Computed values

| compound | space group | case | theory | result | measured |
|---|---|---|---|---|---|
| CsMgSb | P63/mmc | - | DD-RSH-CAM with spin-orbit coupling | computed band gap Eg 1.6 eV | - |
| Th2B | R-3m | - | r2SCAN | average volume per atom 26 Å^3/atom | - |
| CaNi2B2N | I4/mmm | - | phonons alone in PBEsol, at 300 K | electron λ_mfp(300 K) 4.9 nm | - |
| CsVWO6 | Cm | - | r2SCAN | magnetization M 0.0 μ_B/atom | - |
| calcium titanate | No. 148 | no spin | r2SCAN | computed Eg (direct) 4.15 eV | CaTiO3 (orthorhombic perovskite, Pnma): smallest direct gap 3.5 eV (Gamma-Gamma, approximate) |
| RbCaSb | No. 129 | - | r2SCAN+rVV10 | density ρ 3.40 g cm⁻³; ΔE vs. competing phases -85 meV atom⁻¹; atomization energy per atom 2.94 eV per atom | - |
| ScMo2B6 | C2/m | - | PBEsol | formation energy per atom -0.6 eV per atom | - |
| PtO | P42/mmc | - | r2SCAN+rVV10 | density ρ 13.76 g cm⁻³; ΔE vs. competing phases 108 meV atom⁻¹; atomization energy per atom 4.90 eV per atom; electronic DOS g(EF) 0.12 per eV per atom | density 14.1 g/cm³ (tetragonal, 298 K) |
| Cs4MoRe2O12 | No. 122 | - | r2SCAN | density ρ 4.33 g cm⁻³; ΔE vs. competing phases 38 meV atom⁻¹; atomization energy per atom 5.14 eV per atom | - |
| strontium plumbate | No. 63 | - | r2SCAN | computed band gap Eg 1.4 eV | SrPbO3 (Pnma): band gap 1.76 eV (optical) |
| BaSrPb | No. 62 | - | HSE06 | computed Eg (direct) 0.46 eV; density ρ 5.61 g cm⁻³; ΔE vs. competing phases -20 meV atom⁻¹ | - |
| Ra2AuBi | Fm-3m | carriers: holes | PBEsol, with the gap widened to HSE06's | high-frequency dielectric constant with the band gap corrected to the HSE06 value 17.5; static permittivity εs (HSE06-corrected band gap) 30.9 | - |
| lead nickelate | No. 148 | - | r2SCAN+U | density ρ 8.68 g cm⁻³; ΔE vs. competing phases 44 meV atom⁻¹ | - |
| gallium(III) sulfide | No. 166 | - | HSE06 | computed band gap Eg 1.0 eV | Ga2S3 (Cc): band gap 2.8 eV |
| Ge3Br4Cl2 | No. 2 | - | HSE06 | computed band gap Eg 3.2 eV | - |
| TiBe2B2 | No. 164 | - | r2SCAN | resistivity ρ at 300 K 10 uOhm cm | - |
| hexagonal InGaO3 | No. 194 | start: r²SCAN | G₀W₀@r2SCAN | lowest direct r2SCAN+G0W0 bandgap 3.94 eV; smallest vertical gap minus band gap by single-shot GW on r2SCAN orbitals 0.29 eV | InGaO3 (β-Ga2O3 type, C2/m): band gap 3.3 eV (approximate) |
| SrCuSbF | No. 129 | - | PBEsol | magnetization M 0.0 μ_B/atom | - |
| Li3PH(BH4) | No. 8 | - | r2SCAN | average volume per atom 11 Å^3/atom | - |
| PtGeS | No. 31 | temperature: 300 | Boltzmann equation in PET-OMAD (on a structure that the potential relaxed and DFT didn't) | phonon mean free path at 50% cumulative lattice thermal conductivity at 300 K (BTE, machine-learning potential) 159.7 nm | - |
| HfPtZn | No. 63 | - | isotropic Eliashberg theory in PBEsol | superconducting critical temperature Tc from the isotropic Eliashberg equations 1.5 K | - |
| Na3SrNiGe | No. 129 | wavelength: 633, thickness: 10 | PBEsol, from the optical spectrum | Drude plasma frequency 3.37 eV | - |
| Te2SO7 | No. 31 | - | r2SCAN+rVV10 | formation energy per atom -1.3 eV per atom | - |
| CuAsCl | No. 164 | - | r2SCAN | formation energy per atom -0.5 eV per atom | - |
| CsCuCd3S4 | No. 156 | - | r2SCAN+rVV10 | magnetization M 0.0 μ_B/atom | - |
| platinum(II) iodide | No. 62 | - | r2SCAN+rVV10 | density ρ 7.16 g cm⁻³; atomization energy per atom 3.12 eV per atom | PtI2 (P21/c): density 7.65 g/cm³; PtI2 (phase not stated): cohesive energy 2.87 eV per atom (heats of formation) |
| platinum dibismuthide | No. 225 | - | r2SCAN+rVV10 | width of the hyperbolic energy window 0.00 eV; metric chroma (C*) 3; perceptual lightness L* 75; CIELAB red–green component -2; b* -2; lowest principal plasma energy 5.90 eV | - |
| thorium nitride fluoride | No. 166 | - | r2SCAN+rVV10 | density ρ 9.44 g cm⁻³; ΔE vs. competing phases -117 meV atom⁻¹; atomization energy per atom 7.19 eV per atom | - |
| Ga3BO6 | Pnma | - | G0W0 with spin-orbit coupling | computed band gap Eg 5.8 eV | - |
| Mg9NiCu8Sn9 | No. 119 | no spin | r2SCAN | density ρ 5.83 g cm⁻³; atomization energy per atom 3.18 eV per atom; electronic DOS g(EF) 0.346 per eV per atom | - |
| HgTh2N2 | I4/mmm | - | PBE | formation energy per atom -1.3 eV per atom | - |
| SrSnS3 | No. 62 | temperature: 300 | self-consistent phonons (a learned potential corrected by r2SCAN+rVV10, on DFT's structure as the potential relaxed it when warm) | minimum static SCPH frequency in the supercell at 300 K with a machine-learned potential corrected to r2SCAN 30 1/cm; static-limit frequency of the lowest-lying mode that doubles the unit cell, from SCPH at 300 K with a machine-learned potential corrected to the r2SCAN level 30 1/cm; static ω(Γ) of the lowest optical branch at T = 300 K (SCPH, ML potential corrected to r2SCAN) 51 1/cm; SCPH anharmonicity parameter σ at T = 300 K with an interatomic potential corrected to the r2SCAN+rVV10 level 0.22; SCPH atomic volume at 300 K using an r2SCAN-corrected potential 22.88 Å^3/atom; SCPH phonon free energy at 300 K using a machine-learned potential corrected to r2SCAN -14.5 meV atom⁻¹ | - |